Computed values

Task: estimate the r²SCAN result for NiCa2Si2O7 in P-42_1m.
Answer: magnetic moment per atom 0.17 Bohr magnetons per atom

Q: What does vdW-DF-cx give for a sheet of Ga2TeSe (+2% uniaxial strain along a shortest lattice vector) (remark: doubtful)?
A: The VBM depth below vacuum is 5.47 eV.

Q: What does LDA give for Co6ScGe6 in P6/mmm?
A: The electronic density of states near the Fermi level (within about 0.4 eV) is 0.640 states/eV per atom.

Task: estimate the GGA-PBEsol result for WSnO5 in Pm (-1% biaxial strain in the (001) plane).
Answer: lattice parameter along the a axis 3.757 Å, b lattice parameter 3.740 Å, lattice parameter c 6.727 Å, volumetric mass density 6.768 g/cm³, mean distance to the closest neighbouring atom 1.893 Å and minimum first-shell distance around O 1.798 Å

Q: What does GGA-PBEsol give for wadsleyite (Mg2SiO4) in Imma (+1% uniaxial strain along [001]) (remark: doubtful)?
A: The harmonic mean of the directional hole effective masses is 2.304 m0.

Q: What does LDA give for Re2S3Te in Imm2?
A: The V/N is 18.3 Å^3/atom.

Task: estimate the PET-MAD-S 1.6+D3(BJ) (machine-learned potential) result for Al2SeS in P-6m2 (+4.5% biaxial strain in the (0001) plane).
Answer: V/N 24.7 Å^3/atom

Task: estimate the GGA-PBEsol result for ZrHfGe2O8 in C2/m (+1.5% uniaxial strain along [010], other dimensions held).
Answer: calculated bandgap 1.21 eV

Task: estimate the GGA-PBE result for TiSnPb2O6 in Fm-3m.
Answer: ΔE relative to P4/mmm -12.15 meV per atom

Q: What does GGA-PBE give for Lu2MgO4 in I4/mmm (on the lattice of MgLa2O4)?
A: The effective mass of electrons is 0.28 m0.

Q: What does MACE-MPA-0 (machine-learned potential) give for zinc telluride in Cmcm?
A: The V/N is 24.2 Å^3/atom.
As measured, ZnTe (F-43m) has a volume of 28.22 Å³/atom (diffraction).

Task: estimate the GGA-PBE result for SiPdGe in P4/nmm.
Answer: V/N 16.8 Å^3/atom

Task: estimate the WC result for NiAl2 in Fm-3m.
Answer: calculated bandgap 0.00 eV

Task: estimate the WC result for gallium(III) nitride.
Answer: V/N 11.5 Å^3/atom
Experiment gives it a volume of 11.52 Å³/atom (diffraction).

Q: What does GGA-PBE give for Cd2Mg2SSeTe2 in Pmm2 (-0.5% biaxial strain in the (001) plane)?
A: The V/N is 30.3 Å^3/atom.

Q: What does r²SCAN give for YInGa2N4 in Cm?
A: The formation enthalpy is -0.48 eV per atom.

Task: estimate the PET-MAD-S 1.6+D3(BJ) (machine-learned potential) result for Mo2S3Se in P-6m2 (P-6m2 order with 20% unlike pairs).
Answer: configurational energy (P3m1 ordering taken as zero) -0.264 meV per atom

Q: What does GGA-PBE give for MnGe4Se2Te3 in I4mm?
A: The lattice parameter along the a axis is 4.130 Å, the lattice parameter c is 29.43 Å, the volumetric mass density is 5.863 g/cm³, the mean distance to the closest neighbouring atom is 2.791 Å, the minimum first-shell distance around Ge is 2.630 Å and the first-shell Ge bond distance (max.) is 3.289 Å.

Q: What does mBJ give for SnK5As3 in P2_1/c (+1% biaxial strain in the (001) plane, other dimensions held) (remark: doubtful)?
A: The harmonic mean of the directional hole effective masses is 1.207 m0.

Q: What does PET-MAD-S 1.6 (machine-learned potential) give for In2CuAsS2 in I-4m2 (on the lattice of CuIn2SbS2) (remark: without LO-TO splitting)?
A: The top zone-centre optical mode is 276 cm⁻¹.

Q: What does PBE+D3(BJ) give for ReTaS2Se2 in P3m1?
A: The formation enthalpy is -0.64 eV per atom.

Task: estimate the rSCAN result for a free-standing 2D crystal of HfSSe (+2.4% biaxial strain in its plane) (remark: doubtful).
Answer: conduction band minimum below the vacuum level 4.95 eV

Task: estimate the SevenNet-l3i5+D3(BJ) (machine-learned potential) result for AlInCu2O4 in P-3m1.
Answer: bulk modulus K 151 GPa

Q: What does GGA-PBEsol give for Ni2Co2RuSi10 in R3m (+1.2% biaxial strain in the (0001) plane)?
A: The electronic density of states near the Fermi level (within about 0.4 eV) is 0.306 states/eV per atom, the energy relative to the unstrained structure is 2.743 meV per atom and the mean in-plane stress (negative in compression) is 2.997 GPa.